At the r²SCAN+rVV10 level, Au2BrCl (No. 109) shows a net spin moment of 0.00 μB per atom. At the DFT-r2SCAN level, Rb3SnP3S8 (No. 63) shows a volume of 29.1 Å3/atom. At the r²SCAN+rVV10 level, HfAl7 (No. 123) shows an intraband plasma frequency maximised over crystal directions of 6.27 eV and a plasma frequency anisotropy (ωp,max − ωp,min) of 1.92 eV. At the DFT-r2SCAN level, SnS (P213) shows a heat of formation of -0.45 eV per atom. As measured, SnS (Pnma) has a formation enthalpy of -100 kJ/mol.